NiCuSn (Imma), at 4.5 GPa
functional: DFT-PBEsol
cell volume per atom: 14 Å³ per atom

Cd₄Be₃S₆Se (#160)
functional: DFT-HSE06
cell volume per atom: 21 Å³ per atom

CoPt (P4/nmm)
functional: MACE-MPA-0 (machine-learned potential)
cell volume per atom: 14 Å³ per atom
measured: CoPt (P4/mmm): volume = 13.34 Å³/atom (diffraction)

LaIr₂Sn₂ (#139)
functional: SOGGA
cell volume per atom: 21 Å³ per atom

In3B5P6As2 (R3m)
functional: PET-OMAD-S (machine-learned potential)
cell volume per atom: 16 Å³ per atom

orthorhombic TaNi₃, -1% biaxial strain in the (001) plane
functional: EAM (force field)
cell volume per atom: 12 Å³ per atom
measured: unstrained TaNi3 (Pmmn): volume = 12.22 Å³/atom (diffraction)

HfSi₃C₂Ge₂ (#115)
functional: vdW-DF2
cell volume per atom: 17 Å³ per atom

Ru₂RhNiAl₄ (#99)
functional: HISS+SOC
cell volume per atom: 13 Å³ per atom

Pb₂Bi₂S₅ (#164)
functional: rev-vdW-DF2
cell volume per atom: 26 Å³ per atom

In4B2P3As3 (P3m1)
functional: PET-OMAD-S (machine-learned potential)
cell volume per atom: 22 Å³ per atom

Ga₂S₂Te (#166), -2% biaxial strain in the (0001) plane
functional: r2SCAN+D3(BJ)
cell volume per atom: 21 Å³ per atom

W₂CrSe₄Te₂ (#156), +0.75% biaxial strain in the (0001) plane
functional: r2SCAN+rVV10
cell volume per atom: 23 Å³ per atom